Simulation summary

ZrNH in No. 129 was studied in OFR2, where its V/N equals 11 Å^3/atom.

Within DFT-PBEsol, Cs2SeS2 in Cmc21 (-1% uniaxial strain along [001]) is found to have a V/N of 33 Å^3/atom.

Within DFT-PBEsol, Fe4B3 in No. 15 is found to have a V/N of 8 Å^3/atom.

Zr3Ni2Cu in No. 65 was studied in SevenNet-l3i5 (machine-learned potential), where its V/N equals 17 Å^3/atom.

Within PET-OMat-S (machine-learned potential), h-TiAl2 (+2.25% biaxial strain in the (100) plane) is found to have a V/N of 16 Å^3/atom. Experimentally, unstrained TiAl2 (Cmmm) has a volume of 16.09 Å³/atom (diffraction).

Within DFT-r2SCAN, Pb3HgSe4 in No. 1 is found to have a V/N of 29 Å^3/atom.

Within DFT-HSE06, Cs3Ag2I in P4/mmm (-3% uniaxial strain along [100]) is found to have a V/N of 48 Å^3/atom.

SnW2O8 in P-3m1 was studied in rev-vdW-DF2, where its V/N equals 16 Å^3/atom.

Within r2SCAN+rVV10, Ta2WVTe8 in No. 156 (+0.8% biaxial strain in the (0001) plane) is found to have a V/N of 27 Å^3/atom.

YIn3AlN5 in Imm2 was studied in DFT-HSE06, where its V/N equals 15 Å^3/atom.

LiAl2 in Fm-3m was studied in PET-OMat-S (machine-learned potential), where its V/N equals 18 Å^3/atom.

Within DFT-PBEsol, Ti3TaC2N2 in No. 166 is found to have a V/N of 10 Å^3/atom.

Within SevenNet-0 (machine-learned potential), Mn2Ni4SiGe in P4/mmm is found to have a V/N of 12 Å^3/atom.

MnNi2 in No. 11 (+3% uniaxial strain along [100]) was studied in MEAM (force field), where its V/N equals 12 Å^3/atom.

Within DFT-r2SCAN, Ti5CrMn6 in No. 71 (at 5 GPa) is found to have a V/N of 12 Å^3/atom.

Fe4Pt3Ni in No. 47 was studied in EAM (force field), where its V/N equals 12 Å^3/atom.

Within DFT-r2SCAN, HfGeSi2O8 in P3 (+1.6% biaxial strain in the (0001) plane) is found to have a V/N of 19 Å^3/atom.

Sc5GaTe4 in No. 87 was studied in DFT-PBEsol, where its V/N equals 24 Å^3/atom.

Within N12, LiMgAg2Au3 in No. 5 is found to have a V/N of 18 Å^3/atom.

Within DFT-r2SCAN, Au2Cu in No. 69 (I4/mmm order) is found to have a V/N of 16 Å^3/atom.

Ba3NiNb2O9 in P-3m1 (-0.75% uniaxial strain along [11-20]) was studied in CHGNet 0.3.0 (machine-learned potential), where its V/N equals 14 Å^3/atom.

monoclinic indium germanate was studied in r2SCAN+D3(BJ), where its V/N equals 13 Å^3/atom. In experiments on In2Ge2O7 (C2/m), the volume is 12.73 Å³/atom (300 K, diffraction).

Within rVV10, C2Cl16Si6 in No. 2 (at 3 GPa) is found to have a V/N of 21 Å^3/atom.

MnNi6Hg in No. 123 was studied in DFT-r2SCAN, where its V/N equals 12 Å^3/atom.